DFT results

YAgHfS4 (yttrium silver hafnium sulfide) (Imma), neutral point defect Vac_Y, 28-site supercell, all Δμ = 0 relative to the elemental phases by HSE (remark: doubtful: it includes the strain energy of another functional's geometry) => formation energy 10.15 eV
TiCuGeSi (P4/nmm) by GGA-PBEsol (remark: without LO-TO splitting) => highest optical phonon frequency at Γ 319 cm-1
intermetallic SrCaAg (I4mm) by GGA-PBEsol => heat of formation -0.17 eV per atom
ordered In1.5Ga0.5S2Te (Cm), neutral point defect Te_S (site 2 of 4), 30-site supercell, all Δμ = 0 relative to the elemental phases by r²SCAN => formation energy 0.60 eV
In2S3 (Fddd), (010) surface, 8.0 Å film by HSE (remark: doubtful: this method may have relaxed the cell to another structure than the given one) => calculated band-gap energy 2.30 eV [expt.: bulk In2S3 (I41/amd): band gap 2.12 eV (powder, optical characterisation)]
In3Al2As5 (C2/m), neutral In vacancy (site 2 of 2), 30-atom cell by DFT-LDA => mean density of states in a window of roughly ±0.4 eV centred on EF 0.512 states/eV per atom
intermetallic VIrRh2 (P4/mmm), neutral point defect Va_V, 32-atom simulation cell by rev-vdW-DF2 => mean density of states in a window of roughly ±0.4 eV centred on EF 0.817 states/eV per atom
CaIrP (calcium iridium phosphide) (P2_13), (001)-oriented surface, 6.1 Å thick film by PET-MAD-S 1.6 (machine-learned potential) => surface formation energy 1.41 J m⁻²
Ti2NbGe2 (titanium niobium germanide) (P4/mbm), neutral point defect Nb_Ti, 40-site supercell, all Δμ = 0 relative to the elemental phases by r²SCAN => formation energy 0.27 eV
intermetallic FeRh3Al2 (P4/mmm) by GGA-PBEsol => mean density of states in a window of roughly ±0.4 eV centred on EF 0.517 states/eV per atom, electron spin polarization in an energy window around EF -54.01 %, maximum atom-resolved spin moment 3.171 Bohr magnetons
SrTcO3 (strontium technetium oxide) (C2/m) by r2SCAN+D3(BJ)-ATM => me* 1.67 m₀
(100) ordered AgTe0.5S0.5 surface (Cmc2_1), 4.4 Å thick film by SG4 (remark: doubtful: it includes the strain energy of another functional's geometry) => surface formation energy 0.26 J m⁻²